Calculated properties

When Ti3Cu4 (space group I4/mmm) ((001)-plane biaxial strain: +1.2%) is calculated with PBEsol, the density of states within about 0.2 eV of the Fermi level is 0.531 states/eV per atom, the spin polarisation near the Fermi level is 3.04 %, the largest spin moment on one atom is 0.236 μB and the energy relative to the unstrained cell is 2.189 meV/atom. In the lab, unstrained Ti3Cu4 (I4/mmm) shows an ordered moment of 0.17 μB (single crystal, for Ti, 5 K, single-crystal neutron diffraction).
When orthorhombic perovskite strontium molybdate(IV) (space group Imma) (shear strain of +4.5% between the [100] and [001] directions) is calculated with rev-vdW-DF2 (remark: doubtful), the density of states within about 0.2 eV of the Fermi level is 0.410 states/eV per atom.
When BaSrMg2Si2 (space group P4mm) (-2.4% axial strain in the [100] direction) is calculated with SCAN, the density of states within about 0.2 eV of the Fermi level is 0.068 states/eV per atom.
We ran PBEsol on Sc4VP5 (space group Immm) and found that its density of states within about 0.2 eV of the Fermi level is 0.456 states/eV per atom, its spin polarisation near the Fermi level is 48.83 % and its largest spin moment on one atom is 1.110 μB.
We ran r2SCAN-L on Ca2MgNi4Ga3 (space group P-4m2) and found that its density of states within about 0.2 eV of the Fermi level is 0.653 states/eV per atom.
When Zr3ZnIn2 (space group P4/mmm) is calculated with SG4, the density of states within about 0.2 eV of the Fermi level is 0.715 states/eV per atom, the shear modulus (Hill average) is 52.22 GPa, the Young's modulus (Hill average) is 134.6 GPa, the elastic constant C11 is 161.0 GPa, the elastic constant C12 is 72.46 GPa and the elastic constant C13 is 84.80 GPa.
When Y2SnC (space group P6_3/mmc) (-1.2% axial strain in the [11-20] direction) is calculated with PBEsol, the density of states within about 0.2 eV of the Fermi level is 0.399 states/eV per atom, the energy relative to the unstrained cell is 1.453 meV/atom and the uniaxial stress, positive in tension is -1.718 GPa.
When HfFePd6 (space group P4/mmm) ((001)-plane biaxial strain: -1.6%) is calculated with PBEsol, the density of states within about 0.2 eV of the Fermi level is 0.507 states/eV per atom, the spin polarisation near the Fermi level is -21.35 %, the largest spin moment on one atom is 3.330 μB, the magnetocrystalline anisotropy (positive for an easy axis) is 0.015 meV/atom, the magnetocrystalline anisotropy per volume (positive for an easy axis) is 0.165 MJ/m³ and the orbital moment of the most magnetic element is 0.082 μB.
We ran MS-PBEl on In4NSb3 (space group I222) (under an applied pressure of 4 GPa) (remark: doubtful: the k-mesh, or the interpolation on it, may be too coarse) and found that its density of states within about 0.2 eV of the Fermi level is 0.456 states/eV per atom.
When YPt3Ge (space group P4mm) is calculated with r2SCAN+rVV10, the density of states within about 0.2 eV of the Fermi level is 0.396 states/eV per atom.
When ThCr2Si2-type BaRh2As2 (space group I4/mmm) (+2% axial strain in the [001] direction) is calculated with WC, the density of states within about 0.2 eV of the Fermi level is 0.642 states/eV per atom, the energy relative to the unstrained cell is 1.466 meV/atom and the uniaxial stress, positive in tension is 1.260 GPa.
We ran HSE06 on CoNi5Al2 (space group I4/mmm) (keeping the Ni5PtAl2 lattice) and found that its density of states within about 0.2 eV of the Fermi level is 0.341 states/eV per atom, its spin polarisation near the Fermi level is -16.67 % and its largest spin moment on one atom is 2.024 μB.